According to DFT (PBEsol), ordered Mg₀.₂₅Cd₀.₂₅Zn₀.₅ (space group I-4m2, #119) (remark: without LO-TO splitting) has a highest optical phonon frequency at Γ of 240 cm⁻¹.

At the PET-OMat-S (machine-learned potential) level, Mg₂Sc₂MoWO₈ (space group C2/m, #12) (-0.75% [010] uniaxial strain) (remark: not the ground state; doubtful: it relaxed to a cell whose proportions differ from the given one's by over 8%; without LO-TO splitting) shows a highest optical phonon frequency at Γ of 587 cm⁻¹.

At the r2SCAN meta-GGA level, LaBrClI (space group Pm, #6) (+3.38% shear deformation between [100] and [010]) (remark: without LO-TO splitting) shows a highest optical phonon frequency at Γ of 213 cm⁻¹.

At the PET-OMAD-S (machine-learned potential) level, hexagonal diamond Si (remark: without LO-TO splitting) shows a highest optical phonon frequency at Γ of 500 cm⁻¹. As measured, it has a highest zone-centre phonon of 516 cm⁻¹ (4-layer polytype, powder, Raman at room temperature).

According to r2SCAN meta-GGA, Cr6O (space group P-31m) (remark: without LO-TO splitting) has a highest optical phonon frequency at Γ of 575 cm⁻¹.

According to MACE-MPA-0 (machine-learned potential), Ca₂Sc₆O (space group Fm-3m, #225) (remark: without LO-TO splitting) has a highest optical phonon frequency at Γ of 298 cm⁻¹.

At the PET-OMAD-S (machine-learned potential) level, hcp Al (space group P63/mmc) (+1.2% shear strain between [1-100] and [0001]) (remark: without LO-TO splitting) shows a highest optical phonon frequency at Γ of 306 cm⁻¹.

According to PET-OMAD-S+D3(BJ) (machine-learned potential), MgHgSn₂As₃P (space group P1, #1) (remark: without LO-TO splitting) has a highest optical phonon frequency at Γ of 364 cm⁻¹.